Calculated properties

Task: estimate the Boltzmann equation in PET-MAD, on a structure that the potential relaxed and DFT didn't result for CsKGa2O4 (Pbca, #61) (temperature: 300).
Answer: mean lattice thermal conductivity at 300 K by the Boltzmann equation in a learned potential 1.10 W/(m K), lattice thermal conductivity in its best direction at 300 K by the Boltzmann equation in a learned potential 1.27 W/(m K), lattice thermal conductivity in its worst direction at 300 K by the Boltzmann equation in a learned potential 0.99 W/(m K), ratio of the best direction's lattice thermal conductivity to the worst's at 300 K by the Boltzmann equation in a learned potential 1.29, mean lattice thermal conductivity with one isotope of each element at 300 K by the Boltzmann equation in a learned potential 1.10 W/(m K) and mean width of the phonons, as a share of their frequency, at 300 K by the Boltzmann equation in a learned potential 5.64 %

Task: estimate the r²SCAN result for the (100) surface of half-Heusler ScNiSb (F-43m) (no spin).
Answer: surface energy 1.55 J/m²

Task: estimate the r2SCAN+rVV10 result for quadruple perovskite PbHg3Ti4O12 (Im-3, #204).
Answer: bulk modulus 211 GPa

When ZnGeN2 (Pna21) is measured, the volume is 11.40 Å³/atom (diffraction).
Q: What does HSE give for ZnGeN2 (Pmc21, #26)?
A: The volume is 11.3 Å³ per atom.

Q: What does HSE give for Au3PS4 (I-42m, #121)?
A: The energy of formation is 0.02 eV per atom.

Q: What does r²SCAN give for Si8BC6N (Pm) (no spin)?
A: The density is 3.18 g/cm³, the cohesive energy is 6.17 eV/atom and the states at Fermi level is 0.028 per eV per atom.

Q: What does r2SCAN+rVV10 give for IrSiTe3(0001) (R-3, #148)?
A: The ionization potential is 5.12 eV.

Q: What does r²SCAN give for Li4RhH5 (I4/m)?
A: The energy of formation is -0.45 eV per atom.

Q: What does r²SCAN give for CdHfS3 (R-3, #148)?
A: The energy of formation is -1.35 eV per atom.

When P2O5 (phase not stated) is measured, the density is 2300 kg/m³ (298 K).
Task: estimate the GGA-PBEsol result for P2O5 (C2/c, #15).
Answer: density 3.53 g/cm³ and energy above competing phases 20 meV/atom

Q: What does r²SCAN give for LaBi3Ge3Se9S3 (R3c)?
A: The shear modulus is 22 GPa and the Young's modulus is 54 GPa.

Q: What does r²SCAN give for MgCd3(111) (Pm-3m, #221)?
A: The work function is 3.99 eV.

Q: What does r²SCAN give for TiSi2-type TiGe2 (spin-orbit: if heavy)?
A: The resistivity at 300 K of a square wire 8 nm wide in r2SCAN, with any correction for spin-orbit coupling is 28.2 μΩ cm.

Task: estimate the r2SCAN+DMFT at 600 K with a fixed double counting result for NiVO2 (P21/m, #11) (double counting: fixed, bands: r2scan, kelvin: 600).
Answer: resistivity's change with a tenth of the assumed scattering rate 14 % and paramagnet's electronic thermal conductivity at 600 K by DMFT 4.7 W/(m K)

Q: What does r2SCAN+rVV10 give for Cs2HgSiTe4 (C2/c)?
A: The calculated band gap is 1.24 eV.

Task: estimate the HSE result for SrZrTeO6 (P312).
Answer: calculated least direct gap 4.72 eV, density 5.00 g/cm³ and energy above competing phases 15 meV/atom

Task: estimate the r2SCAN+rVV10 result for InGa5S8 (Cc, #9) (temperature: 300).
Answer: lattice thermal conductivity in its best direction at 300 K by the Boltzmann equation in r2SCAN 0.94 W/(m K), mean lattice thermal conductivity with one isotope of each element at 300 K by the Boltzmann equation in r2SCAN 0.81 W/(m K), share of the heat-carrying phonons' scattering that is by four-phonon collisions at 300 K by the Boltzmann equation in r2SCAN 30.0 %, free path beyond which half of the heat is carried at 300 K by the Boltzmann equation in r2SCAN 13.5 nm, lattice thermal conductivity along a at 300 K by the Boltzmann equation in r2SCAN 0.85 W/(m K) and lattice thermal conductivity along b at 300 K by the Boltzmann equation in r2SCAN 0.83 W/(m K)

Task: estimate the r²SCAN result for TiMo2C3 (P63/mmc).
Answer: volume 10.2 Å³ per atom

Task: estimate the vdW-DF3-opt2 result for TlY4InTe8 (R-3m, #166).
Answer: calculated band gap 0.00 eV

Task: estimate the r2SCAN+rVV10 with independent particles and G0W0's gap, where absorption reaches 1 per μm result for CsGaSb4 (Pnma) (gap: G0W0, wavelength: 589, thickness: 30).
Answer: photon energy at which absorption reaches 1 per μm 1.30 eV

Task: estimate the HSE result for CuAlGe2Si4As4 (C222, #21).
Answer: net moment 0.00 μB per atom

Task: estimate the r²SCAN result for Y4GaSe3(001) (I4/mmm, #139).
Answer: surface energy 0.70 J/m²

Task: estimate the r²SCAN result for Ag2Au3Ga (C2/c, #15).
Answer: bulk modulus 120 GPa

Q: What does r²SCAN give for Ta2CdC (P63/mmc, #194)?
A: The net moment is 0.00 μB per atom.